DFT results

[WC] ordered In0.5Ga0.5As0.5Sb0.5 in Pmm2, orthorhombic, +1.2% equibiaxial strain in (100): calculated Eg = 0.00 eV
[PBE] NbZrSi2O8 in I-4m2, +3.6% uniaxial strain along [001]: calculated Eg = 0.00 eV
[PBEsol] Ni2GeTi in Pmmn: calculated Eg = 0.00 eV
[HSEsol] Pb2GeSe3 in P3m1, trigonal, P3m1-ordered, unlike-pair fraction 17% (remark: doubtful: the cells may differ in a second way, such as a distortion that only some of them made, so their differences needn't come from the stated change): calculated Eg = 0.29 eV
[PBEsol] YGaN2 in P-4m2, tetragonal: calculated Eg = 0.32 eV
[TPSS] 2H-SiC: calculated Eg = 2.38 eV; vs experimental value: band gap 3.2 eV (2H)
[PW91] Ni3Ag3Sn2 in Pmm2, orthorhombic: calculated Eg = 0.00 eV
[LAK] FePtNi2 in Pmm2, orthorhombic, uniaxial [100] strain of +1.5%, laterally clamped: calculated Eg = 0.00 eV
[WC] Ti3C2Ta in P63/mmc: calculated Eg = 0.00 eV
[HSEsol] CuInTe2 in I-42d, tetragonal: calculated Eg = 0.91 eV; vs experimental value: band gap 0.96 eV (approximate)
[r2SCAN+D3(BJ)] β-GaSe in P63/mmc, +0.8% biaxial strain in the (0001) plane: calculated Eg = 1.28 eV; vs experimental value: unstrained GaSe (P63/mmc): band gap 2.0 eV
[r2SCAN] LiCl in P63mc: calculated Eg = 6.65 eV; vs experimental value: LiCl (Fm-3m): band gap 9.5 eV (approximate, exciton absorption not clearly separated, optical absorption)
[PBE] cubic Laves phase Be2Ti, under 9 GPa: calculated Eg = 0.00 eV; vs experimental value: Be2Ti (Fd-3m) at ambient pressure: band gap 0 eV (a metal, no gap)
[PBE] ordered GaP0.5As0.25Sb0.25 in P-42m, tetragonal: calculated Eg = 0.17 eV
[PBE] AgBiO2 in P4mm, at 4.5 GPa: calculated Eg = 0.00 eV
[PBE0@PBE] bayerite H3AlO3: calculated Eg = 8.24 eV
[vdW-DF-cx] Sc3GaAl2N6 in Amm2, orthorhombic, +2.4% equibiaxial strain in (100): calculated Eg = 1.39 eV
[GW (G₀W₀@PBE)] BaPbSn2S4 in C2/m, monoclinic, +1.5% equibiaxial strain in (010): calculated Eg = 1.34 eV
[revPBE] SiGe2N4 in P21/m, monoclinic: calculated Eg = 2.83 eV
[LDA] TaRuIrCo in Pmmm, orthorhombic, uniaxial [100] strain of +1.6%, laterally clamped: calculated Eg = 0.00 eV
[PBEsol] ordered W0.5Mo0.5SSe, 2D form, isotropic in-plane strain of -0.8%: calculated Eg = 1.73 eV
[PBEsol] La2ScAlO6 in P4/mmm, tetragonal, under 1.5 GPa: calculated Eg = 2.85 eV
[HSE06] TiSiC2 in P3m1, trigonal, (0001) biaxial strain, ε∥ = +3%, ε⊥ = 0: calculated Eg = 1.97 eV
[r2SCAN] FePtNi in P3m1, trigonal, -2% equibiaxial strain in (0001): calculated Eg = 0.00 eV